Simulation summary

With GGA-PBE, we obtain for CaAl2Se4 (calcium aluminum selenide) (I-4) a net magnetic moment of 0.00 μB per atom.
With GGA-PBE, we obtain for MgV2O6 (magnesium vanadium oxide) (C2/m) a formation energy of -2.46 eV per atom.
With rev-vdW-DF2, we obtain for Sc3SbI6 (P-6) a volume of 38.5 Å³ per atom.
With GGA-PBE, we obtain for MgF2 (P42/m) a calculated band gap of 7.05 eV. Experiment gives MgF2 (P42/mnm) a band gap of 12.4 eV (reflectance).
Calculations on OsB (P-6m2) with r²SCAN yield a volume of 10.3 Å³ per atom.
With r²SCAN, we obtain for LuYCo6B4 (lutetium yttrium cobalt boride) (P6/mmm) a density of 8.64 g/cm³, an energy above competing phases of 23 meV/atom, a cohesive energy of 5.55 eV/atom and a states at Fermi level of 0.35 per eV per atom.
Calculations on CaPb2TeO6 (R-3) with HSE yield a calculated least direct gap of 4.29 eV.
Calculations on rock-salt InN (Fm-3m) (compare: structure) with GGA-PBEsol yield a volume in PBEsol of 12.54 Å³ per atom and a formation energy in PBEsol of 0.167 eV per atom. Experimentally, InN (P63mc) has a volume of 15.39 Å³/atom (diffraction). Experimentally, InN (wurtzite, P63mc) has a formation enthalpy of -19.3 kJ/mol, or -0.1 eV/atom.
With r2SCAN+rVV10, we obtain for NaMn3O6 (sodium manganese oxide) (Cmcm) a shear modulus of 40 GPa and a Young's modulus of 101 GPa.
Calculations on Zr2V3Si3B (Cmcm) with r²SCAN yield a density of 5.63 g/cm³, a cohesive energy of 5.79 eV/atom and a states at Fermi level of 0.26 per eV per atom.
Calculations on CuZn2GaTe4 (copper zinc gallium telluride) (I-42m) with r2SCAN with spin-orbit coupling yield a split-off energy of the valence edge in r2SCAN of 0.622 eV, a spin splitting at the valence edge in r2SCAN of 1 meV, a Rashba coefficient of the valence edge in r2SCAN of 0.07 eV Å, a share of the valence edge's spins on one axis in r2SCAN of 50 % and an overall share of the valence edge's spins on one axis in r2SCAN of 50 %.
Calculations on Fe8Rh3Al (Imm2) with r²SCAN yield a largest atomic moment of 3.11 μB, a magnetisation of 1.89 T, a size of the spin polarisation at Fermi level of 58 % and a lead of parallel spins over the best other order of 135 meV per magnetic atom.
Calculations on RhPS (Pca21) with r2SCAN+rVV10 yield a density of 6.11 g/cm³, an energy above competing phases of -221 meV/atom and a cohesive energy of 5.04 eV/atom. Measurements on RhPS (pyrite type) find a density of 6.14 g/cm³ (298 K, X-ray density).
With a learned potential, on a structure that the potential relaxed and DFT didn't, we obtain for Sr7Ti2O11 (strontium titanium oxide) (C2/m) a volume by a learned potential, on a structure that it relaxed and DFT didn't of 14.68 Å³ per atom, a formation energy by a learned potential, on a structure that it relaxed and DFT didn't of -3.258 eV per atom and an energy above rivals by a learned potential, on a structure that it relaxed and DFT didn't of 37 meV per atom.
Calculations on Li3NdBi2 (P-3m1) with r²SCAN (remark: 4f moments left out) yield a net magnetic moment of 0.00 μB per atom.
With r2SCAN+rVV10, we obtain for Sr2MgP2 (P21/c) a density of 3.32 g/cm³, an energy above competing phases of 25 meV/atom and a cohesive energy of 3.77 eV/atom.
Calculations on CsRb2Bi (P63mc) with HSE yield a calculated least direct gap of 0.50 eV.
Calculations on Ta2CoB5 (tantalum cobalt boride) (Cmcm) with r²SCAN yield a formation energy of -0.59 eV per atom.
Calculations on MgPd2Cd intermetallic (P4/mmm) (spin polarization neglected) with r²SCAN yield a shear modulus of 45 GPa and a Young's modulus of 120 GPa.
Calculations on KMnGa2O5 (potassium manganese gallium oxide) (C2/m) with r2SCAN+U yield a volume of 12.6 Å³ per atom.
With r2SCAN+rVV10, we obtain for Ta5NiGa3 intermetallic (P63/mcm) a calculated band gap of 0.00 eV.
Calculations on RbAlF4 (P4/mmm) with r²SCAN yield a formation energy of -3.61 eV per atom.
With r²SCAN, we obtain for YIn (P4/mmm) a net magnetic moment of 0.00 μB per atom.
With HSE, we obtain for Cu(OH)Cl (P21/c) a calculated band gap of 3.29 eV. Measurements on it find an optical gap of 2.4 eV (roughly, taking the absorption edge as indirect, at room temperature, by optical absorption, on a powder).
With r2SCAN+U, we obtain for CrHfF6 (chromium hafnium fluoride) (I4/mmm) a density of 4.14 g/cm³ and an energy above competing phases of 34 meV/atom.
Calculations on Cs2P2S6 (Immm) with r2SCAN+rVV10 yield a density of 2.94 g/cm³, an energy above competing phases of -66 meV/atom and a cohesive energy of 3.56 eV/atom.
With r²SCAN, we obtain for LiZrPtGa (F-43m) a density of 9.60 g/cm³, an energy above competing phases of -94 meV/atom and a cohesive energy of 4.87 eV/atom.
With r2SCANh, we obtain for AgCuS (silver copper sulfide) (Cmcm) a calculated band gap of 1.60 eV. Measurements on AgCuS (room-temperature orthorhombic (beta), Cmc21) find a band gap of 0.9 eV (optical diffuse reflectance).
With r²SCAN, we obtain for Cs2K3Cu7P4 (P3m1) a net magnetic moment of 0.00 μB per atom.
With GGA-PBE, we obtain for NaCuMnS2 (sodium copper manganese sulfide) (P2/m) a density of 3.77 g/cm³, an energy above competing phases of -20 meV/atom and a cohesive energy of 3.64 eV/atom.
Calculations on PbSeO4 (P21/c) with HSE yield a volume of 15.4 Å³ per atom. In experiments on it, the volume is 14.95 Å³/atom (diffraction).
Calculations on Cs2AgRhCl6 (cesium silver rhodium chloride) (Fm-3m) with r2SCAN+rVV10 yield a volume of 25.7 Å³ per atom.